Crystal	Symmetry	expt.	Theory	Remark	Result
monoclinic Bi4O3(BO3)2	P21/c, No. 14	-	PBE	-	formation energy -1.64 eV per atom
monoclinic CuF2	-	-	HSE06+D3	-	computed least direct gap 4.86 eV
Heusler Fe2MnSi	-	volume = 10.92 Å³/atom (diffraction)	rev-vdW-DF2	-	volume 10.8 Å³ per atom
pyrite-type MnTe2	Pa-3	ordered moment = 5 μB (cubic, for Mn, 4.2 K)	PBE+U	-	spin moment of Mn 4.57 μB
monoclinic Cs2CO3	P21/c, No. 14	volume = 21.21 Å³/atom (diffraction)	r2SCAN	-	volume 21.2 Å³ per atom
triclinic Tl4Ta2S11	P-1, No. 2	-	revPBE	it relaxed far from the starting structure	lattice constant a 8.911 Å; lattice constant b 9.855 Å; lattice constant c 13.828 Å; cell angle α 73.78 degrees; cell angle β 87.97 degrees; cell angle γ 83.63 degrees
akermanite Ca2MgSi2O7	-	static permittivity = 11.7 (in the basal plane, 295 K, capacitance)	r2SCAN+rVV10	-	static dielectric constant 10.1
hexagonal ReB4	P63/mmc, No. 194	-	r2SCAN+D4	-	volume 8.0 Å³ per atom
orthorhombic Bi2WO6	Pca21, No. 29	formation enthalpy = -1441 kJ/mol (oxide-melt solution calorimetry)	optB86b-vdW	-	formation energy -1.86 eV per atom
monoclinic AuTeI	P21/c, No. 14	a = 7.313, b = 7.624, c = 7.255 Å (crystal structure determination, on the paper's own axes)	HSE06+D3	-	lattice constant a 6.903 Å; lattice constant b 7.438 Å; lattice constant c 7.348 Å; cell angle β 105.38 degrees
thiospinel MnCr2S4	-	-	vdW-DF3-opt2	-	formation energy -0.75 eV per atom
rock-salt AgBr	-	a = 5.77 Å (sodium chloride structure, 298 K)	vdW-DF3-opt2	-	lattice constant a 5.743 Å